Measurements on WTe2 (Pmn21) find a work function of 4.9 eV ((001) face, laser ARPES). According to LDA, a 2D sheet of orthorhombic WTe<sub>2</sub> (3-layer slab) (remark: doubtful: the result may have an error that comes from the set-up or the analysis) has a WF of 4.66 eV.
According to r2SCAN, a (111) slab of L12 Fe<sub>3</sub>Ge (6.3 Å thick film) has a WF of 4.66 eV.
As measured, SiC (phase not stated) has a work function of 3.5 eV (effective Richardson value, thermionic emission). According to HSE06, a (100) slab of SiC (C2/m) (5.0 Å thick film) (remark: doubtful) has a WF of 4.58 eV.
Experimentally, the (110) surface of Fe (Im-3m) has a work function of 5.05 eV (bcc, single crystal, (110) face). According to optB88-vdW, the (110) surface of bcc Fe (Im-3m) (10.0 Å film) has a WF of 4.70 eV.
At the r2SCAN level, the (100) surface of FeB-type HfSi (Pnma) (3.4 Å film) shows a WF of 3.02 eV.
According to PBEsol, the (11-20) surface of Ti2C (R-3m) (6.2 Å film) has a WF of 2.62 eV.
At the r2SCAN level, a (11-20) slab of SnSi<sub>2</sub>CGe<sub>2</sub> (P3m1) (5.7 Å thick film) (remark: doubtful: the cell's symmetry or starting geometry may have kept it from a lower structure) shows a WF of 5.01 eV.
According to r2SCAN, a (11-20) slab of ZrV<sub>2</sub>CN<sub>2</sub> (P3m1) (6.1 Å thick film) has a WF of 3.43 eV.
In the lab, the (111) surface of W (Im-3m) shows a work function of 4.6 eV ((111) face, clean substrate before CO adsorption). At the PBEsol level, a (111) slab of W (10.0 Å thick film) shows a WF of 4.31 eV.
When C (graphene monolayer, P63/mmc) is measured, the work function is 4.4 eV (monolayer, UPS). At the optB88-vdW level, a 2D sheet of graphite (C) (P6<sub>3</sub>/mmc) (1L nanosheet) (remark: doubtful) shows a WF of 4.36 eV.
According to PBEsol, a (11-20) slab of intermetallic CoAg (P-6m2) (9.3 Å thick film) has a WF of 4.33 eV.
At the vdW-DF-cx level, a (010) slab of iron nickel boride (FeNiB) (Ima2) (7.5 Å thick film) shows a WF of 3.71 eV.
As measured, Rh (Fm-3m) has a work function of 4.81 eV (Richardson plot value with fitted A, thermionic emission). According to rev-vdW-DF2, the (11-20) surface of hcp Rh (P63/mmc) (6.8 Å film) has a WF of 4.46 eV.
Experiment gives Y (P63/mmc) a work function of 3.23 eV. At the WC level, a (10-11) slab of hcp Y (P6<sub>3</sub>/mmc) (5.4 Å thick film) shows a WF of 3.20 eV.
When TiN (Fm-3m) is measured, the work function is 3.74 eV. According to PBEsol, a (001) slab of titanium nitride (TiN) (6.3 Å thick film) has a WF of 2.95 eV.
At the vdW-DF-cx level, the (001) surface of InGaBi2 (P-4m2) (19.1 Å film) shows a WF of 4.42 eV.
At the PBE level, a (110) slab of intermetallic Fe<sub>2</sub>PtNi (Pmmm) (4.2 Å thick film) shows a WF of 4.85 eV.
At the PBEsol level, a (100) slab of BaNi<sub>2</sub>PAs (I4mm) (5.9 Å thick film) shows a WF of 3.37 eV.
At the r2SCAN level, the (010) surface of TiRuO4 (Cmmm) (13.3 Å film) (remark: doubtful) shows a WF of 6.06 eV.
According to LDA, a thin (010)-oriented layer of intermetallic NiTi (~10 Å thick, outermost Ni replaced by Pt) has a WF of 4.92 eV.
According to LDA, a (001) slab of B1 ScN (15.8 Å thick film) has a WF of 3.82 eV.
In the lab, YB12 (Fm-3m) shows a work function of 4.59 eV (298 K). According to LDA, a (001) slab of yttrium boride (YB<sub>12</sub>) (Fm-3m) (11.2 Å thick film) has a WF of 5.49 eV.
At the optB88-vdW level, a (101) slab of strontium cobalt arsenide (SrCo<sub>2</sub>As<sub>2</sub>) (I4/mmm) (11.1 Å thick film) shows a WF of 4.07 eV.
According to r2SCAN, a sheet of PtTe (R-3m) (3 layers) has a WF of 4.70 eV.